Computed values

compound & space group & case & functional & remark & calculated band gap E$_{g}$ [eV] & experimental value \\
\hline
YLuSi$_{2}$O$_{7}$ & C2 & at 1.5 GPa & HSE06 & - & 6.6 & - \\
MgGeSn$_{4}$O$_{6}$ & P4mm & at 3 GPa & rev-vdW-DF2 & - & 0.4 & - \\
ordered In$_{0.5}$Ga$_{0.5}$As & Cm & +1.6% uniaxial strain along [010], other dimensions held & PBEsol & - & 0.0 & In0.5Ga0.5As (alloy, F-43m): band gap = 0.72 eV (polycrystal, 300 K, direct, n = 5e16 to 2.5e18 cm-3, photoconductivity) \\
Ga2SeS & R3m & +2.25% shear strain between [1-100] and [0001] & PBE+D3(BJ) & - & 1.1 & - \\
ordered Hg$_{0.5}$Zn$_{0.5}$O & P3m1 & - & revPBE & - & 0.0 & - \\
InGa5N6 & R3 & - & PBE & - & 1.5 & - \\
Mo$_{5}$B$_{2}$Si & I4/mcm & - & LAK & - & 0.0 & band gap = 0 eV (a metal, no gap) \\
In3P2As & P3m1 & - & GW (G0W0@PBE) & - & 0.6 & - \\
cubic TiO$_{2}$ & Fm$\bar{3}$m & - & LDA & - & 1.0 & TiO2 (phase not stated): band gap = 3.1 eV (298 K) \\
In$_{4}$Ga$_{2}$As$_{3}$Sb$_{3}$ & C2 & - & PBE & - & 0.0 & - \\
β-Ge3N4 & P63/m & +3.6% uniaxial strain along [1-100] & HSE06@PBE & - & 3.3 & - \\
zinc sulfide (ZnS) & P3m1 & +2.25% shear strain between [1-100] and [11-20] & PBE & - & 2.0 & unstrained ZnS (sphalerite, F-43m): band gap = 3.6 eV (at Γ) \\
SnS2 & - & sheet, +1% biaxial strain in its plane & HSEsol & - & 2.4 & - \\
strontium indium silicide (SrIn$_{2}$Si$_{2}$) & I4/mmm & - & PBEsol & - & 0.0 & - \\
ordered Sr$_{0.5}$Ba$_{0.5}$ZrO$_{3}$ & P4/mmm & - & GW (G0W0@PBE) & - & 4.6 & - \\
Cu2InGaO4 & P-3m1 & - & PBE & - & 0.5 & - \\
nickel sulfide (NiS) & Fm$\bar{3}$m & - & revPBE & - & 0.0 & NiS (hexagonal NiAs-type, low-temperature phase, P63/mmc): band gap = 0.15 eV (single crystal, optical reflectivity) \\
ordered Ba$_{0.5}$Sr$_{0.5}$HfO$_{3}$ & I$\bar{4}$2m & -1% biaxial strain in the (110) plane & PBEsol0 & - & 6.0 & - \\
cubic PbTiO$_{3}$ & - & - & B3PW91 & - & 3.0 & - \\
ordered Sn$_{0.25}$Si$_{0.25}$Ge$_{0.5}$ & R3m & - & PBEsol+SOC & - & 0.0 & - \\
Al2NP & R3m & -1% uniaxial strain along [1-100] & LAK & doubtful: so small a gap may close between the k-points & 0.0 & - \\
ordered Y$_{2}$Ga$_{0.5}$Al$_{0.5}$As$_{3}$ & P3m1 & - & HSE03 & - & 1.0 & - \\
ordered PbTi$_{0.5}$Hf$_{0.5}$O$_{3}$ & Pmm2 & - & HSEsol & - & 3.4 & - \\
ordered PbS$_{0.25}$Se$_{0.75}$ & P4/mmm & - & PBE & - & 0.4 & - \\